First-principles data

Crystal, Symmetry, Case, Theory, Remark, Calculated energy gap [eV], experimental value
ordered Ta0.8Nb0.2C, -, "(100)-oriented film, slab thickness ca. 9 Å, Miller indices {211} referred to the underlying cubic lattice", r²SCAN, -, 0.00, -
LaMnAs, -, "(100)-oriented film, slab thickness of about 8 Å, surface indexed in the ordered cell", PBE+U, -, 0.00, -
TiHfGe2Si2, "F222, No. 22", -, WC, -, 0.00, -
ordered Hf0.75Zr0.25N, "Cm, No. 8", -, optB88-vdW, -, 0.00, -
NiPt, -, "(110)-oriented film, around 12 Å thick, {100} surface in the parent cubic setting, substitutional Si on the outermost Pt sites", PBE, -, 0.00, -
ordered Hf0.5Zr0.5O2, "Pmmn, No. 59", "(1 0 0) surface, 7.1 Å thin film", PBE, -, 3.53, -
LaAlH6, "R-3m, No. 166", -, r²SCAN, -, 3.02, -
3R-WS2, "R3m, No. 160", "isolated sheet, 5 monolayers", LDA, -, 0.86, "WS2 (3-layer polytype, R3m): optical gap 1.7 eV (nanostructure, 2 layers, photoluminescence)"
ordered Si0.5Sn0.5, "P-6m2, No. 187", -, GLLB-SC, -, 0.43, -
WSTe, -, isolated sheet, HSE06, -, 1.73, -
ordered In0.8Al0.2Sb, "Imm2, No. 44", -, PBE, doubtful: so small a gap may close between the k-points, 0.05, -
ZrO2, "P4_2/nmc, No. 137", "(1 0 0) surface, 9.1 Å thin film", PBEsol, -, 2.85, "bulk ZrO2 (tetragonal, P42/nmc): band gap 5.8 eV"
ordered Ga0.5Al0.5As, "P3m1, No. 156", "(11-20) surface, 4.0 Å thin film", HSE06@PBE, -, 2.61, -
YLuO3, "P6_3/mmc, No. 194", "(11-20) surface, 3.6 Å thin film", AM05, -, 3.43, -
InGaN2, R3m, "(11-20) surface, 5.1 Å film", PBE, -, 0.56, "In0.5Ga0.5N (alloy, wurtzite, P63mc): band gap 1.75 eV (film, 295 K, optical absorption)"
InGaO3, "R3c, No. 161", "(11-20) surface, 10.5 Å thin film", HSE06@PBE, -, 2.94, "bulk InGaO3 (β-Ga2O3 type, C2/m): band gap 3.3 eV (approximate)"